First-principles data

* La5In3 [I4/mcm]: SOGGA (remark: doubtful: it includes the strain energy of another functional's geometry) formation energy -0.39 eV per atom
* corundum-type V2O3: PET-OMat-S (machine-learned potential) volume 10.7 Å³ per atom; vs observed: volume = 9.91 Å³/atom (diffraction)